At the HSE06 level, Mg2Hg3Te5 in I-4m2 (+1.6% biaxial strain in the (001) plane) shows a volume of 35.0 Å³ per atom.
According to r²SCAN, Pd6Se in R-3m has a volume of 15.4 Å³ per atom.
At the OFR2 level, BaIrPtO6 in P312 (-0.5% biaxial strain in the (0001) plane) shows a net moment of 0.31 μB per atom.
According to PBEsol+D3(BJ), CH4N2O in P21212 (at 1 GPa) has a lowest optical phonon at the zone centre (negative if imaginary) of 111.6 cm⁻¹.
According to GW (G0W0 from PBE), MgZnO2 in Pmmn has a calculated smallest direct gap of 4.876 eV. In experiments on MgZnO2 (alloy, P63mc), the band gap is 4.5 eV (film).
According to LDA, alpha-lead(II) oxide in P4/nmm (+1% uniaxial strain along [110]) has a volume of 18.9 Å³ per atom. As measured, unstrained PbO (P4/nmm) has a volume of 19.68 Å³/atom (77 K, diffraction).
At the GW (G0W0 from r²SCAN) level, Pb2ZrSnO6 in Pmm2 (remark: doubtful: the step to a band edge, which was taken from another method's bands, may not hold here) shows a calculated band gap of 3.47 eV.
At the HSE06+D3 level, C2H7N3O2 in P-1 (at 4 GPa) shows a longest distance from N to its first shell of neighbours of 1.440 Å and a change in volume of -11.38 %.
According to MACE-MPA-0 (machine-learned potential), lead dioxide in Fm-3m (remark: doubtful: it includes the strain energy of another functional's geometry) has an energy of formation of -0.92 eV per atom. Experiment gives PbO2 (rutile, P42/mnm) a formation enthalpy of -277 kJ/mol (298 K).
According to vdW-DF-cx, C32H30O8S2 in P-1 (at 1 GPa) has a hole mass (harmonic mean over directions) of 5.464 m_e.
At the LAK level, Ta2W3C2N3 in P3m1 (remark: doubtful: it includes the strain energy of another functional's geometry) shows an energy of formation of -0.52 eV per atom.
At the r²SCAN level, Na2BaSrB2O6 in Cm (-1% biaxial strain in the (100) plane) shows an energy relative to the unstrained cell of 1.370 meV/atom and a mean in-plane stress, positive in tension of -1.548 GPa.
At the PBE+U level, Fe6OF11 in Amm2 shows an energy of formation of -2.51 eV per atom.
At the PET-OMat-S (machine-learned potential) level, CoPt2Cu3 in Pmmm (+0.5% biaxial strain in the (001) plane) shows a volume of 13.1 Å³ per atom.
According to MACE-MPA-0 (machine-learned potential), rhombohedral LaCuO3 (-0.5% biaxial strain in the (0001) plane) has a volume of 11.8 Å³ per atom. Experimentally, unstrained LaCuO3 (R-3c) has a volume of 11.54 Å³/atom (diffraction).
According to r²SCAN, NbPt2 in Fd-3m (on the lattice of NbNi2) has a density of states within about 0.2 eV of the Fermi level of 0.768 states/eV per atom, a shear modulus (Hill average) of 311.2 GPa, a Young's modulus (Hill average) of 825.9 GPa, an elastic constant C11 of 1098 GPa, an elastic constant C12 of 644.1 GPa and an elastic constant C44 of 384.1 GPa.
At the AM05 level, AuNiO2 in C2/c (on the lattice of AgNiO2) shows a net moment of 0.18 μB per atom.
At the LDA level, anatase-type tin dioxide (on the lattice of ZrO2) shows a mean electron mass of 0.18 electron masses. Experimentally, unstrained SnO2 (rutile, P42/mnm) has an electron mass of 0.24 m_e.
At the PET-MAD-S 1.6 (machine-learned potential) level, K2MgBr2Cl2 in I4/mmm shows a shear modulus (Hill average) of 12.73 GPa, a Young's modulus (Hill average) of 32.31 GPa, an elastic constant C11 of 47.72 GPa, an elastic constant C12 of 13.05 GPa, an elastic constant C13 of 12.26 GPa and an elastic constant C33 of 40.20 GPa.
At the PET-OMat-S (machine-learned potential) level, Ti2Cu2GeSiSb2 in P-4m2 (on the lattice of Zr2Cu2GeSiSb2) shows an elastic constant C44 of 28.80 GPa, a Poisson's ratio (Hill average) of 0.313, a longitudinal speed of sound in a polycrystal of 3.982 km/s, a transverse speed of sound in a polycrystal of 2.076 km/s and an elastic Debye temperature of 261.0 K.
According to SevenNet-l3i5 (machine-learned potential), Gd4PtHg2Ga in Pmmm (remark: without LO-TO splitting) has a top optical phonon of 130 cm⁻¹.
According to PBEsol, SiGeS4 in I-4 has a volume of 22.5 Å³ per atom.
According to PET-MAD-S 1.6 (machine-learned potential), Ga4NPAs2 in P-4m2 has a volume of 18.9 Å³ per atom.
At the r²SCAN level, Sc7Ni2Te2 in Imm2 (-1.5% uniaxial strain along [100]) shows a volume of 21.4 Å³ per atom.
According to PBEsol, Ga6InP6Sb in R3m has a volume of 22.0 Å³ per atom.
According to B1WC, strontium pyrotantalate in C2/m (on the lattice of Sr2Bi2O7) has a calculated band gap of 5.62 eV. Experimentally, unstrained Sr2Ta2O7 (Cmcm) has a band gap of 4.6 eV (powder).
At the HSE06 level, cesium hexafluorobromate in R-3m (on the lattice of CsClF6) shows a calculated band gap of 5.19 eV.
According to PBEsol, TiBi2RuO6 in R3 has an elastic constant C13 of 95.17 GPa, an elastic constant C33 of 158.1 GPa, an elastic constant C44 of 77.95 GPa, a Poisson's ratio (Hill average) of 0.319, a longitudinal speed of sound in a polycrystal of 5.063 km/s and a transverse speed of sound in a polycrystal of 2.610 km/s.
According to vdW-DF-C09, NaLaCu2I6 in R-3 (remark: doubtful: it relaxed to a cell whose proportions differ from the given one's by over 8%) has a hole mass (harmonic mean over directions) of 1.341 m_e.
According to r²SCAN, Ru2Cu3 in R-3m has a density of states within about 0.2 eV of the Fermi level of 0.757 states/eV per atom, a shear modulus (Hill average) of 88.12 GPa, a Young's modulus (Hill average) of 231.5 GPa, an elastic constant C11 of 376.7 GPa, an elastic constant C12 of 160.2 GPa and an elastic constant C13 of 115.8 GPa.
According to r²SCAN, BiSbO2Se in Cmmm (-1.5% biaxial strain in the (001) plane) has a volume of 17.5 Å³ per atom.
At the LDA level, Nb8Fe in Fmmm (at 2 GPa) shows a density of states within about 0.2 eV of the Fermi level of 0.993 states/eV per atom.